Crystal & Space group & Functional & Remark & Result & lab value \\
\hline
tetragonal MgTaSb & P4/nmm & rev-vdW-DF2 & - & volume 21.2 Å³/atom & - \\
MgSc2GeO6 & R3 & DFT-r2SCAN & - & mean electron effective mass 0.96 m_e & - \\
Ta2ZrMoP4 & Pmm2 & MACE-MPA-0 (machine-learned potential) & without LO-TO splitting & highest zone-center phonon frequency 268 cm-1 & - \\
FeCo3Al2 & P4/mmm & r²SCAN+rVV10 & - & volume 11.3 Å³/atom & - \\
tetragonal Mg₃BeN₂O & P4/mmm & AM05 & - & calculated band gap 1.20 eV & - \\
trigonal VNb₂ & P3̄m1 & DFT-PBEsol & - & density of states within about 0.2 eV of the Fermi level 1.589 states/eV per atom; Drude plasma energy (mean over directions) 6.754 eV; Drude plasma energy (in the basal plane) 6.626 eV; Drude plasma energy (along c) 7.003 eV; resistivity times mean free path, ρλ (mean over directions) 4.829 10⁻¹⁶ Ω m²; resistivity times mean free path, ρλ (in the basal plane) 4.902 10⁻¹⁶ Ω m² & - \\
tetragonal CsLiCdS₂ & I4̄m2 & MACE-MPA-0+D3(BJ) (machine-learned potential) & - & volume 25.2 Å³/atom & - \\
tetragonal BaIn₂Se₄ & I422 & DD-PBE0 & - & calculated band gap 3.07 eV & BaIn2Se4 (Fddd): band gap 2.62 eV (single crystal, 11 K, optical energy gap) \\
orthorhombic ordered Na₀.₅Li₀.₅Cl₀.₅Br₀.₅ & Pmm2 & AFQMC & - & cohesive energy 3.259 eV/atom & - \\
cubic MgTe & F4̄3m & GW (G₀W₀@r²SCAN) & - & calculated smallest direct gap 4.015 eV & band gap 3.5 eV (quoted in the Experimental column of Table 1) \\
TiVC & P21/m & DFT-HSE06 & without LO-TO splitting & highest zone-center phonon frequency 715 cm-1 & - \\
Be2CuAlS4 & I-42m & DFT-PBEsol & - & bulk modulus 94 GPa & - \\